First-principles data

crystal & symmetry & system & theory & remark & result & lab value \\
\hline
CaTaAs$_{2}$F$_{13}$ & P1, No. 1 & - & DFT (r2SCAN) & - & D$_{calc}$ 3.65 g/cm3; ΔE vs. competing phases 60 meV/atom; cohesive energy per atom 4.62 eV per atom & - \\
LaScSi & P4/nmm & - & DFT (r2SCAN) & - & largest atomic magnetic moment 0.45 Bohr magnetons; volume magnetization μ$_{0M}$ 0.25 T; absolute spin polarisation at the Fermi level 18 %; ferromagnetic stabilization energy relative to the lowest competing magnetic order 23.9 meV per magnetic atom & - \\
NaCl-type PaC (1 0 0) surface & - & - & DFT (PBE) & - & γ$_{surf}$ 1.30 J m-2 & - \\
HfO2: the (−111) surface of monoclinic HfO2 with 1 O and 4 H added, structure f5702d & - & - & our DFT code (PBEsol) & - & E − E$_{start}$ -1.99 eV & - \\
cubic BaSnO$_{3}$ & Pm-3m, No. 221 & - & DFT (r2SCAN) & - & cell volume per atom 14.1 A^3/atom & volume 13.87 Å³/atom (diffraction) \\
SiO$_{2}$ with the CAN topology at 355 K and 3 bar & - & 20% Xe in Kr, desorption at 0.02 bar & our DFT code (rVV10) & - & working capacity 0.475 mmol/g & - \\
Li$_{3}$TaO$_{4}$ & C2/m, No. 12 & - & r2SCAN+rVV10 & - & cell volume per atom 9.1 A^3/atom & Li3TaO4 (C2/c): volume 9.43 Å³/atom (293 K, diffraction) \\
CuBe2O2F & Cmc21 & - & DFT (r2SCAN) & - & shear elastic modulus 76 GPa; elastic modulus 192 GPa & - \\
H|Ge2Si1|H at −0.48% strain with 6×10¹² electrons per cm² & - & - & Quantum ESPRESSO (PBE, charged gate) & - & Stark shift of E$_{g}$ 51 meV; capacitive equivalent thickness 1.83 nm & - \\
dimerized surface with H–Si–O–Si(O)–H bonding & - & - & Quantum ESPRESSO (PBE, equivalent core) & - & ΔE$_{B}$(O 1s) -0.47 eV; Si 2p XPS shift of the right-hand atom 1.67 eV & - \\
Ta$_{7}$Mo$_{2}$In & P4/nmm, No. 129 & - & r2SCAN+rVV10 & - & net spin moment 0.00 μB per atom & - \\
Ti$_{5}$Nb$_{5}$Ge$_{6}$ & P-6, No. 174 & - & DFT (PBEsol) & - & net spin moment 0.00 μB per atom & - \\
TlLaOF$_{2}$ & P4/nmm, No. 129 & - & vdW-DF-cx & - & D$_{calc}$ 7.34 g/cm3; ΔE vs. competing phases 69 meV/atom & - \\
10^19.1 cm⁻³ B-doped Si after growth at 1150 °C in 10^−2.5 bar of hydrogen followed by an anneal at 400 °C & - & - & HSE (25% exact exchange in Si, 33% in Ge) defect energies with mass action & an upper limit & log10 of the compensating charge concentration in cm⁻³ 12 & - \\
Rb$_{2}$AgCl$_{3}$ & Pnma, No. 62 & - & r2SCAN+rVV10 & - & energy gain upon hole self-trapping 0.56 eV; self-trapped hole (STH) level above E$_{v}$ 1.40 eV & - \\
LuBiO2Cl2 & P21/m & - & r2SCAN+D4 & - & D$_{calc}$ 7.41 g/cm3; ΔE vs. competing phases 11 meV/atom & - \\